Within vdW-DF2, Ag$_4$Ge$_2$Te$_5$S (No. 8) is found to have a cell volume per atom of 34 Å3/atom. Within r²SCAN, GaInSc$_2$N$_4$ (No. 38) (-1.2% uniaxial strain along [100]) is found to have a cell volume per atom of 14 Å3/atom. Ir$_4$LuLaB$_4$N$_2$ (No. 65) was studied in PET-MAD-S 1.6 (machine-learned potential), where its ΔH$_f$ equals -1.0 eV per atom. AlCuNiTi (No. 216) was studied in PBEsol (remark: without LO-TO splitting), where its maximum zone-center phonon frequency (no LO-TO splitting) equals 313 cm-1. Within HSE12, In$_2$HgTe$_3$Se (No. 8) is found to have a compression modulus of 29 GPa. Within r²SCAN, SnY$_2$Se (No. 166) is found to have a computed E$_g$ of 0.0 eV. half-Heusler IrTiAs (No. 216) (at 8 GPa) was studied in LDA, where its lowest zone-center optical phonon frequency (negative if imaginary) equals 225.4 cm-1. RuWO4 (I41md) was studied in r²SCAN, where its ΔH$_f$ equals -1.8 eV per atom. GaInCu$_2$O$_4$ (No. 12) was studied in LC-ωPBE+SOC, where its computed E$_g$^dir equals 7.654 eV. As measured, ZrS2 (1T trigonal, P-3m1) at ambient pressure has a highest zone-centre phonon of 334 cm⁻¹ (300 K, micro-Raman spectroscopy). Within PET-OMAD-S+D3(BJ) (machine-learned potential), ZrS$_2$ (No. 166) (at 1 GPa) (remark: without LO-TO splitting) is found to have a maximum zone-center phonon frequency (no LO-TO splitting) of 338 cm-1. When ICl (P21/c) is measured, the volume is 35.72 Å³/atom (diffraction). Within rVV10, ICl (No. 63) (remark: doubtful: it relaxed to a cell whose proportions differ from the given one's by over 8%) is found to have a cell volume per atom of 34 Å3/atom. Within HSE06, MoZnO$_4$ (No. 88) (at 8 GPa) is found to have a lowest zone-center optical phonon frequency (negative if imaginary) of -31.66 cm-1. GaCuGe$_2$O$_6$ (No. 146) was studied in r²SCAN, where its lowest zone-center optical phonon frequency (negative if imaginary) equals 101.0 cm-1. Within rVV10, Pb$_2$Li$_2$S$_3$ (No. 12) is found to have a computed E$_g$^dir of 1.141 eV. Within r²SCAN+D3(BJ), 1T-HfTe$_2$ (No. 164) (at 0.5 GPa) is found to have a change in cell volume of -1.927 %. AlGa$_2$InO$_6$ (No. 148) (+1.5% biaxial strain in the (0001) plane, other dimensions held) was studied in PBEsol, where its lowest zone-center optical phonon frequency (negative if imaginary) equals 112.0 cm-1, its average electronic part of the relative permittivity equals 4.193, its directionally averaged long-wavelength refractive index equals 2.048 and its double refraction (n$_e$ − n$_o$) equals -0.189. CuP (No. 63) (on the lattice of RuP) was studied in r²SCAN (remark: doubtful), where its average Fermi velocity equals 7.023 10⁵ m/s. CdSe (No. 136) (+1.2% shear strain between [110] and [001]) was studied in MACE-MPA-0 (machine-learned potential) (remark: without LO-TO splitting), where its maximum zone-center phonon frequency (no LO-TO splitting) equals 178 cm-1. Within PET-MAD-S 1.6 (machine-learned potential), Y$_2$Zn$_3$MgSi$_4$ (No. 69) is found to have a compression modulus of 77 GPa. PdY (No. 63) (+1.2% uniaxial strain along [010]) was studied in MACE-MPA-0 (machine-learned potential), where its lowest zone-center optical phonon frequency (negative if imaginary) equals 86.23 cm-1. Within r²SCAN, Mn$_2$CSb (No. 194) is found to have a ΔH$_f$ of 0.1 eV per atom. Within r²SCAN, InMg$_2$SrGe (No. 107) is found to have a phonon-induced electrical resistivity parallel to the basal plane at 300 K of 12.89 micro-ohm cm, a c-axis ρ$_e$-ph at 300 K of 38.09 micro-ohm cm, an electron-phonon mass enhancement parameter λ of 0.230 and an electron mean free path at 300 K of 15.69 nm. RhRuZrSc (No. 99) was studied in PBEsol, where its compression modulus equals 170 GPa. Hg$_4$CdMg$_2$Te$_7$ (No. 160) was studied in PBEsol, where its ΔH$_f$ equals -0.4 eV per atom. Se (No. 154) was studied in r²SCAN+D3(BJ), where its total energy with respect to the P3121 structure equals 18.95 meV per atom. Within HSE06, ScZnRbBr$_6$ (No. 149) is found to have an electron effective mass of 1.00 m_0. Within PBEsol, TaZrLaO$_6$ (No. 163) (on the lattice of LaTiTaO6) is found to have a low-frequency dielectric constant of 22. As measured, V2O5 (beta, monoclinic high-pressure polymorph, P21/m) has a = 7.114 Å (powder, crystal structure data from earlier work, on the paper's own axes). As measured, unstrained V2O5 (Pmmn) has a density of 3.357 g/cm³. β-V2O5 (P21/m) (-1.2% uniaxial strain along [100]) was studied in r²SCAN+D3(BJ), where its a equals 6.192 Å, its cell parameter along the b axis equals 3.544 Å, its lattice parameter c equals 7.108 Å, its ρ$_{calc}$ equals 3.873 g/cm³, its average nearest-neighbor distance ⟨d$_{NN}$⟩ equals 1.688 Å and its d$_{min}$(O–first shell) equals 1.559 Å. Nb$_4$C$_2$SnS (No. 187) was studied in PET-OMat-S (machine-learned potential), where its VRH shear modulus G equals 103.2 GPa, its Hill Young's modulus E$_H$ equals 256.1 GPa, its stiffness matrix element C11 equals 285.3 GPa, its stiffness matrix element C12 equals 80.71 GPa, its stiffness matrix element C13 equals 112.3 GPa and its stiffness matrix element C33 equals 306.5 GPa. Within HSE06, AlCoRu (No. 63) (+1.6% biaxial strain in the (001) plane, other dimensions held) is found to have a computed E$_g$ of 0.0 eV. CdSiN$_2$ (No. 122) was studied in r²SCAN, where its ΔH$_f$ equals -0.8 eV per atom. Within GW (G0W0 from r²SCAN), In$_2$CaBaAsP (No. 12) is found to have a computed E$_g$ of 0.6 eV.